Simulation summary

CuNiMg2 [Fm-3m, No. 225] by vdW-DF-C09 → average volume per atom 14.4 Å3/atom
B4PAsSb2 [Pmm2, No. 25] by HSE06 → average volume per atom 15.1 Å3/atom
InScRb2I2Br4 [P-1, No. 2] by PET-OMAD-S (machine-learned potential) → average volume per atom 37.6 Å3/atom
Hg2Cd2Se3Te [P3m1, No. 156] by LDA → average volume per atom 28.8 Å3/atom
AlGa2N3 [I-4m2, No. 119], +0.8% uniaxial strain along [110] by WC → average volume per atom 11.2 Å3/atom
Mg2SrH6 [P-31m, No. 162], -2.25% biaxial strain in the (11-20) plane by r2SCAN → average volume per atom 12.6 Å3/atom
SnW2S3Se3 [Cm, No. 8] by PET-OMAD-S+D3(BJ) (machine-learned potential) → average volume per atom 19.3 Å3/atom
reidite (ZrSiO4) [I4_1/a, No. 88], +0.8% biaxial strain in the (001) plane by r2SCAN → average volume per atom 9.9 Å3/atom [lab value: unstrained ZrSiO4 (I41/a): volume 9.81 Å³/atom (diffraction)]
Sc2YLi3S3Te3 [P31m, No. 157], -1.6% biaxial strain in the (10-10) plane by PET-OMAD-S (machine-learned potential) → average volume per atom 23.6 Å3/atom
Ga2AuAgSe4 [I-4, No. 82] by PBEsol → average volume per atom 24.2 Å3/atom
CdZn3Te3S [Amm2] by PBEsol → average volume per atom 27.0 Å3/atom
Cd6SSe2Te3 [P3m1, No. 156] by PET-OMAD-S (machine-learned potential) → average volume per atom 30.5 Å3/atom
SnCoMg2 [P6_3/mmc, No. 194], -2% uniaxial strain along [11-20] by SevenNet-0 (machine-learned potential) → average volume per atom 18.1 Å3/atom
Al4Ni3Ru [P4/mmm, No. 123] by PBEsol → average volume per atom 12.1 Å3/atom
AgPtNiZn [I-4m2] by AM05 → average volume per atom 13.8 Å3/atom
Mg2Na2PSb [P4mm, No. 99] by vdW-DF-C09 → average volume per atom 24.2 Å3/atom
ZnMgSe2 [P3m1, No. 156] by PBEsol → average volume per atom 24.2 Å3/atom
greenockite (CdS), +0.5% biaxial strain in the (11-20) plane by Stillinger-Weber (force field) → average volume per atom 25.0 Å3/atom [lab value: unstrained CdS (P63mc): volume 25.12 Å³/atom (diffraction)]
CsRbSn2O3 [R-3m], -0.8% biaxial strain in the (10-10) plane by HISS → average volume per atom 24.3 Å3/atom
HfBaAs2O8 [C2/m, No. 12] by HSE06 → average volume per atom 16.1 Å3/atom
AgCuTi [P6_3/mmc, No. 194] by optB88-vdW → average volume per atom 15.2 Å3/atom
IrPtMo5Nb [Pmm2, No. 25] by PBEsol → average volume per atom 15.4 Å3/atom
Mg8SeSTe6 [Pm, No. 6], +1% uniaxial strain along [010] by r2SCAN+D3(BJ) → average volume per atom 30.7 Å3/atom
RhAuS2 [R-3m, No. 166] by r2SCAN → average volume per atom 19.0 Å3/atom
BeCl2 [I-42d, No. 122] by PBEsol → average volume per atom 20.5 Å3/atom [lab value: BeCl2 (Ibam): volume 22.58 Å³/atom (diffraction)]
Sn3Ge6Si [R3m, No. 160] by r2SCAN → average volume per atom 26.1 Å3/atom
Pb2GeSi7 [Imm2, No. 44] by r2SCAN → average volume per atom 23.7 Å3/atom
Cu2MgGeSe3Te [Cm, No. 8] by HSE06 → average volume per atom 24.3 Å3/atom
GaInSc2N4 [R3m, No. 160], +0.8% uniaxial strain along [0001] by r2SCAN → average volume per atom 11.3 Å3/atom
L12 Rh3Ta [Pm-3m, No. 221] by PBEsol → average volume per atom 14.2 Å3/atom [lab value: volume 14.38 Å³/atom (diffraction)]
ScAg2NaCl6 [R-3, No. 148], +2% uniaxial strain along [1-100] by HSE06 → average volume per atom 24.8 Å3/atom
Ni2PtY3 [P4/mmm, No. 123] by PBEsol → average volume per atom 19.3 Å3/atom